Simulation summary

Zr4C2TeSe (P-6m2) by r2SCAN → unit cell dimension a 3.521 Å, length of lattice vector c 12.93 Å, density ρ 7.120 g/cm3, mean NN distance 2.486 Å
SrAg2Sn2 (I4/mmm) by r2SCAN → unit cell dimension a 4.712 Å, length of lattice vector c 11.56 Å, density ρ 6.994 g/cm3, mean NN distance 2.950 Å [measured: a = 4.67, c = 11.73 Å (single crystal, single-crystal X-ray diffraction)]
MgCd2S3 (P3m1) by HSE06 → unit cell dimension a 4.124 Å, length of lattice vector c 20.01 Å, density ρ 3.891 g/cm3, mean NN distance 2.503 Å
hexagonal Li3Sb (P63/mmc) by PBEsol → unit cell dimension a 4.643 Å, length of lattice vector c 8.258 Å, density ρ 3.071 g/cm3, mean NN distance 2.681 Å, avg. distance from Sb to its 11 NNs 2.873 Å [measured: a = 4.7, c = 8.31 Å (Na3As type), density = 2.98 g/cm³ (α, Na3As type, X-ray density)]
rock-salt TiN (Fm-3m) by r2SCAN → unit cell dimension a 4.233 Å, density ρ 5.420 g/cm3, mean NN distance 2.116 Å, minimum distance from N to its nearest neighbors 2.116 Å, maximum first-shell bond length around nitrogen 2.116 Å [measured: a = 4.24 Å (rock salt, 300 K), density = 5.43 g/cm³ (theoretical density)]
Ga2AlP2As (P-3m1), at 1.5 GPa by PBEsol → unit cell dimension a 3.582 Å, length of lattice vector c 9.069 Å, density ρ 4.998 g/cm3, mean NN distance 2.535 Å, minimum distance from Ga to its nearest neighbors 2.507 Å, maximum first-shell bond length around gallium 2.660 Å
YVO4 (I41/amd), at 3 GPa by r2SCAN → unit cell dimension a 7.074 Å, length of lattice vector c 6.267 Å, density ρ 4.317 g/cm3, mean NN distance 1.801 Å, minimum distance from V to its nearest neighbors 1.706 Å, maximum first-shell bond length around vanadium 1.706 Å [measured: YVO4 (zircon, I41/amd) at ambient pressure: a = 7.118, c = 6.289 Å (293 K, diffraction), density = 4.23 g/cm³ (single crystal)]
Ta3Pd2 (I4/mmm), +1% biaxial strain in the (001) plane by r2SCAN → unit cell dimension a 3.318 Å, length of lattice vector c 15.29 Å, density ρ 14.91 g/cm3, mean NN distance 2.754 Å, minimum distance from Ta to its nearest neighbors 2.726 Å, maximum first-shell bond length around tantalum 3.318 Å
molybdenum trisulfide (Imma), -1% biaxial strain in the (001) plane by r2SCAN → unit cell dimension a 6.761 Å, cell length b 7.974 Å, length of lattice vector c 5.686 Å, density ρ 4.163 g/cm3, mean NN distance 2.228 Å, minimum distance from Mo to its nearest neighbors 2.319 Å
wurtzite beryllium sulfide, +1.5% biaxial strain in the (11-20) plane by r2SCAN → unit cell dimension a 3.470 Å, length of lattice vector c 5.751 Å, density ρ 2.299 g/cm3, mean NN distance 2.116 Å, minimum distance from Be to its nearest neighbors 2.116 Å, maximum first-shell bond length around beryllium 2.147 Å [measured: unstrained BeS (ZnS type, F-43m): density = 2.36 g/cm³]
HfO2 (Pca21), -2% biaxial strain in the (100) plane by r2SCAN → unit cell dimension a 5.317 Å, cell length b 4.930 Å, length of lattice vector c 4.958 Å, density ρ 10.76 g/cm3, mean NN distance 2.042 Å, minimum distance from Hf to its nearest neighbors 2.013 Å [measured: unstrained HfO2 (phase not stated): density = 10 g/cm³]
Hf2TaVS4Se4 (C2/m) by r²SCAN+D3(BJ) → unit cell dimension a 12.04 Å, cell length b 7.164 Å, length of lattice vector c 8.586 Å, density ρ 6.416 g/cm3, mean NN distance 2.507 Å, lattice angle β of the conventional cell 133.8 °
CaCu4P2 (R-3m), +1% biaxial strain in the (0001) plane by r2SCAN → unit cell dimension a 4.033 Å, length of lattice vector c 22.22 Å, density ρ 5.668 g/cm3, mean NN distance 2.430 Å, minimum distance from P to its nearest neighbors 2.330 Å, maximum first-shell bond length around phosphorus 2.351 Å
Ag3InAl2Se6 (I-4) by HSE06 → unit cell dimension a 6.061 Å, length of lattice vector c 33.88 Å, density ρ 5.156 g/cm3, mean NN distance 2.486 Å, avg. distance from Ag to its 4 NNs 2.676 Å
SnPtO4 (P2/m) by PBEsol → unit cell dimension a 4.595 Å, cell length b 3.200 Å, length of lattice vector c 4.672 Å, density ρ 9.134 g/cm3, mean NN distance 2.008 Å, lattice angle β of the conventional cell 90.48 °
aluminum phosphide (P4_2/mnm), +3% uniaxial strain along [001] by r2SCAN → unit cell dimension a 6.571 Å, length of lattice vector c 4.010 Å, density ρ 2.223 g/cm3, mean NN distance 2.376 Å, minimum distance from P to its nearest neighbors 2.376 Å, maximum first-shell bond length around phosphorus 2.387 Å [measured: unstrained AlP (cubic, F-43m): density = 2.4 g/cm³ (300 K)]
Zn4SSe3 (I-42m), -1% uniaxial strain along [001] by r2SCAN → unit cell dimension a 5.617 Å, length of lattice vector c 11.07 Å, density ρ 5.042 g/cm3, mean NN distance 2.384 Å, minimum distance from Se to its nearest neighbors 2.443 Å, maximum first-shell bond length around selenium 2.455 Å
PdAu2In4 (R-3m) by r2SCAN → unit cell dimension a 4.337 Å, length of lattice vector c 28.81 Å, density ρ 10.19 g/cm3, mean NN distance 2.763 Å
M-YTaO4 (C2/c), +2% uniaxial strain along [100] by HSE06 → unit cell dimension a 7.105 Å, cell length b 10.92 Å, length of lattice vector c 5.077 Å, density ρ 7.509 g/cm3, mean NN distance 1.959 Å, minimum distance from O to its nearest neighbors 1.860 Å [measured: YTaO4 (C2/c): b = 10.931 Å (powder X-ray diffraction, on the paper's own axes); unstrained YTaO4 (phase not stated): density = 7.5 g/cm³ (Nb-activated phosphor)]
K5AuO2Te (P4/mmm) by HSE06 → unit cell dimension a 5.400 Å, length of lattice vector c 9.282 Å, density ρ 3.388 g/cm3, mean NN distance 2.566 Å
FeRhNi4 (Amm2) by PBEsol → unit cell dimension a 4.073 Å, cell length b 7.550 Å, length of lattice vector c 4.360 Å, density ρ 9.749 g/cm3, mean NN distance 2.486 Å
MgPtIn (F-43m) by r2SCAN → unit cell dimension a 6.320 Å, density ρ 8.795 g/cm3, mean NN distance 2.736 Å, avg. distance from Mg to its 4 NNs 2.736 Å
AgInBr4 (I-4), at 3 GPa by HSE06 → unit cell dimension a 5.657 Å, length of lattice vector c 11.17 Å, density ρ 5.039 g/cm3, mean NN distance 2.532 Å, mean distance d_avg of the 2 nearest atoms from the Br site 2.577 Å
CoNi3Al2 (P2/m) by PBEsol → unit cell dimension a 4.171 Å, cell length b 2.654 Å, length of lattice vector c 6.141 Å, density ρ 7.123 g/cm3, mean NN distance 2.453 Å, lattice angle β of the conventional cell 97.72 °
Sc2Ru2Al (Immm), +1.6% biaxial strain in the (001) plane by r2SCAN → unit cell dimension a 4.112 Å, cell length b 5.665 Å, length of lattice vector c 7.666 Å, density ρ 5.934 g/cm3, mean NN distance 2.625 Å, minimum distance from Al to its nearest neighbors 2.581 Å
FrCdCl3 (Pm-3m) by HSE06 → unit cell dimension a 5.310 Å, density ρ 4.901 g/cm3, mean NN distance 2.875 Å, avg. distance from Cl to its 2 NNs 2.655 Å
SnGe9 (I-4m2) by r2SCAN → unit cell dimension a 4.077 Å, length of lattice vector c 28.87 Å, density ρ 5.345 g/cm3, mean NN distance 2.485 Å
SiC (I212121), at 5 GPa by r2SCAN → unit cell dimension a 4.334 Å, cell length b 4.437 Å, length of lattice vector c 8.907 Å, density ρ 3.110 g/cm3, mean NN distance 1.785 Å, minimum distance from C to its nearest neighbors 1.616 Å [measured: SiC (6H, P63mc) at ambient pressure: density = 3210 kg/m³, or 3.21 g/cm³ (300 K)]
ZrTiGe2O8 (Immm) by HSE06 → unit cell dimension a 5.941 Å, cell length b 6.428 Å, length of lattice vector c 6.558 Å, density ρ 5.469 g/cm3, mean NN distance 1.921 Å, minimum distance from O to its nearest neighbors 1.903 Å
B3PAsSb (Imm2), at 6 GPa by r2SCAN → unit cell dimension a 3.379 Å, cell length b 3.383 Å, length of lattice vector c 14.46 Å, density ρ 5.223 g/cm3, mean NN distance 2.041 Å, minimum distance from P to its nearest neighbors 1.988 Å
InBiTe2 (R3m) by r2SCAN → unit cell dimension a 4.459 Å, length of lattice vector c 24.78 Å, density ρ 6.760 g/cm3, mean NN distance 3.163 Å
LaNi2P2 (I4/mmm), at 2.5 GPa by r2SCAN → unit cell dimension a 3.976 Å, length of lattice vector c 9.562 Å, density ρ 6.992 g/cm3, mean NN distance 2.444 Å, minimum distance from Ni to its nearest neighbors 2.284 Å, maximum first-shell bond length around nickel 2.284 Å [measured: LaNi2P2 (I4/mmm) at ambient pressure: a = 4.01, c = 9.604 Å (295 K, X-ray diffraction)]